Computed values

The (010) surface of Al4PAsSb2 (Cm) (6.2 Å film) was studied in HSE, where its calculated E_gap equals 0.76 eV.
Within HISS, the (100) surface plane of BaPt2Ga2 (P4/nmm) (thickness t = 6.7 Å) is found to have a calculated E_gap of 0.00 eV.
Within HSEsol, the (101) surface of Zr2Co2Sn (P4/mbm) (11.9 Å film) is found to have a calculated E_gap of 0.00 eV.
Within r²SCAN, the (100) surface of Y5TeSe5 (C2/m) (12.2 Å film) is found to have a calculated E_gap of 0.00 eV.
SrCa5Ir2O12 (P1) was studied in HSE (remark: doubtful: the cells may be in different spin or electronic states, so their differences needn't come from the stated change), where its calculated E_gap equals 1.92 eV.
Within r²SCAN, the (001) surface plane of Ca2LaSbO6 (P21/c) (thickness t = 12.3 Å) (remark: doubtful: the cells may differ in a second way, such as a distortion that only some of them made, so their differences needn't come from the stated change) is found to have a calculated E_gap of 3.22 eV.
Within HSEsol, the (110) surface plane of Al3PAsSb (C2221) (thickness t = 11.0 Å) is found to have a calculated E_gap of 0.56 eV.
The (10-11) surface of Co2Al3 (R-3m) (9.4 Å film) was studied in PBEsol+DMFT, where its calculated E_gap equals 0.00 eV.
A free-standing 2D crystal of TiS2 (P63mc) (2-layer) was studied in DFT-LDA, where its calculated E_gap equals 0.00 eV. In experiments on TiS2 (P-3m1), the band gap is 1.0 eV (film, 1 layer, ARPES).
The (010) surface plane of α-PbO2 (Pbcn) (thickness t = 5.9 Å) was studied in HSE, where its calculated E_gap equals 1.52 eV. Measurements on bulk PbO2 (β, P42/mnm) find an optical gap of 1.7 eV.
Within r²SCAN, a film, in (10-10) orientation, of CaBi (thickness ≈ 13 Å, Mg substituted for the outermost Ca) is found to have a calculated E_gap of 0.00 eV.
The (101) surface plane of YCu4Al2 (I4/mmm) (thickness t = 4.0 Å) was studied in DFT-LDA, where its calculated E_gap equals 0.00 eV.
Within HSE, a film, in (100) orientation, of TaVMo (≈8-Å-thick layer with the outermost V substituted by Ti, indices in the ordered crystal's lattice basis) is found to have a calculated E_gap of 0.00 eV.
The (100) surface plane of Nb3N (Pnma) (thickness t = 8.2 Å) was studied in HSE, where its calculated E_gap equals 0.00 eV.
Within GGA-PBEsol, SrIn2I4 (C2/m) is found to have a calculated E_gap of 2.21 eV.
Within vdW-DF3-opt2, L12 AuCu3 is found to have a calculated E_gap of 0.00 eV. In the lab, AuCu3 (Pm-3m) shows a band gap of 0 eV (a metal, no gap).